| Formula | Space group | Case | Theory | Remark | Result | experiment |
|---|---|---|---|---|---|---|
| CdSnO₃ (cadmium metastannate) | R32, rhombohedral | at 5 GPa | r2SCANh | - | calculated E_g (direct) 2.187 eV | CdSnO3 (Pnma) at ambient pressure: band gap = 3.0 eV (powder) |
| Cd2STe | P3m1 | - | PET-OMat-S (machine-learned potential) | - | lowest ω_opt(Γ) (< 0 if imaginary) 33.63 cm^-1 | - |
| Si₃C | P4̄m2, tetragonal | - | DFT (r2SCAN) | - | volume 15 A^3/atom | - |
| Ga₂Al₂PAs₃ | Pm, monoclinic | - | DFT-PBEsol | - | mass per unit volume 4.211 g cm⁻³; average nearest-neighbor distance 2.410 Å; lattice parameter a 5.608 Å; unit-cell edge length b 3.971 Å; c-axis length 7.951 Å; lattice angle β of the conventional cell 90.03 deg | - |
| calcite-type iron carbonate | - | - | DFT-PBEsol | - | volume 9 A^3/atom | volume = 9.76 Å³/atom (diffraction) |
| Te | Pm-3m | - | DFT-PBE | - | bulk modulus B_0 51 GPa | Te (hexagonal, P3121): bulk modulus = 23.02 GPa |
| Ti₃LaBa₂O₈ | P4/mmm, tetragonal | - | DFT-PBE | - | mass per unit volume 5.970 g cm⁻³; average nearest-neighbor distance 2.152 Å; lattice parameter a 4.019 Å; c-axis length 11.80 Å; average distance from the La site to its 8 nearest neighbors 2.602 Å | - |
| Nb₅TaN₆ | Pmm2, orthorhombic | under biaxial strain of +1% in the (100) plane, other dimensions fixed | DFT-PBEsol | - | energy relative to the unstrained structure 4.797 meV atom⁻¹; average in-plane stress (σ_xx + σ_yy)/2 (tensile > 0) 8.039 GPa | - |
| Ga₃Au | Amm2, orthorhombic | - | r2SCAN+SOC | doubtful: it includes the strain energy of another functional's geometry | formation energy from the elements 0.0 eV/atom | - |
| Ba₃NP | Pm3̄m, cubic | - | MACE-MPA-0 (machine-learned potential) | without LO-TO splitting | ω_max(Γ) 96 cm^-1 | - |
| Y5InN6 | C2/m | - | DFT (LDA) | - | volume 14 A^3/atom | - |
| Zr₂CaBaO₆ | P4/mmm, tetragonal | at 8 GPa | HSE06@PBE | - | calculated bandgap energy 5.2 eV | - |
| GaBP2 | P-4m2 | - | DFT-PBE | - | volume 16 A^3/atom | - |
| Ni2CuSn | F-43m | - | DFT-PBE | - | lattice parameter a 6.005 Å; mass per unit volume 9.193 g cm⁻³; average nearest-neighbor distance 2.600 Å; smallest first-neighbour distance of nickel 2.600 Å; maximum first-shell bond length around nickel 2.600 Å | - |
| NbCuNa₂O₄ | P6̄m2, hexagonal | - | DFT-PBEsol | - | volume 13 A^3/atom | - |
| NiPdCo₅ | Cm, monoclinic | +2% (001) biaxial strain | MACE-MPA-0 (machine-learned potential) | - | energy relative to the unstrained structure 7.862 meV atom⁻¹; average in-plane stress (σ_xx + σ_yy)/2 (tensile > 0) 5.057 GPa | - |
| MnFePt6 | Fm-3m | - | DFT (r2SCAN) | - | bulk modulus B_0 236 GPa | - |
| ScMg₄Ca | P6̄m2, hexagonal | - | MACE-MPA-0 (machine-learned potential) | - | volume 26 A^3/atom | - |
| In₂PAs | P3m1, trigonal | - | DFT (r2SCAN) | - | single-crystal elastic constant C33 125.0 GPa; single-crystal elastic constant C44 25.63 GPa; Poisson's ratio (Hill) 0.287; estimated Vickers hardness (empirical correlation) 4.678 GPa; longitudinal wave speed c_L in a polycrystal 4.492 km s⁻¹; speed of sound (shear waves, polycrystal) 2.455 km s⁻¹ | - |
| MoNb₃S₇Se | P3m1, trigonal | - | r2SCAN+SOC | doubtful | DOS within ~0.4 eV of E_F 0.502 states/eV per atom | - |
| Cd₃GeO₄ | Cm, monoclinic | - | rev-vdW-DF2 | - | DOS within ~0.2 eV of E_F 0.190 states/eV per atom | - |
| ScBiFe2O6 | R3 | spins alternating (0001) planes | DFT-PBE | - | calculated E_g (direct) 1.003 eV | - |
| 3R-tantalum disulfide | - | at 1 GPa | rev-vdW-DF2 | - | lowest ω_opt(Γ) (< 0 if imaginary) 229.3 cm^-1 | - |
| GaInN₂ | P3m1, trigonal | - | DFT-PBE | - | volume 14 A^3/atom | - |
| ZnCdTe₂ | P4̄m2, tetragonal | uniaxially strained by +0.8% along [001] | DFT-PBE | - | volume 33 A^3/atom | - |
| TiCrN2 | P3m1 | - | PET-OMat-S (machine-learned potential) | - | bulk modulus B_0 233 GPa | - |
| MoSiC₂ | P4̄m2, tetragonal | - | RPBE | doubtful: it includes the strain energy of another functional's geometry | formation energy from the elements 0.4 eV/atom | - |
| Na5MnSbO6 | P-31c | - | DFT (r2SCAN) | - | calculated band gap on the k-point mesh, which may exceed the true gap (0 if below 0.1 eV) 0.00 eV | - |
| WS₂ (tungsten disulfide) | - | 2D slab, in the WSe₂ lattice | optB88-vdW | - | lowest ω_opt(Γ) (< 0 if imaginary) 268.2 cm^-1 | - |
| ZnMgTe₂ | R3̄m, rhombohedral | - | DFT (r2SCAN) | - | average Fermi velocity 4.125 10⁵ m/s | - |
| CuCdZnO3 | Imm2 | - | MACE-MPA-0 (machine-learned potential) | doubtful: it relaxed to a cell whose proportions differ from the given one's by over 8% | bulk modulus B_0 90 GPa | - |
| FeRbPBr | Cc, monoclinic | uniaxially strained by +3% along [001] | DFT-PBEsol | doubtful | DOS within ~0.2 eV of E_F 0.662 states/eV per atom; energy relative to the unstrained structure 5.862 meV atom⁻¹; σ_uniaxial (tensile > 0) 2.345 GPa | - |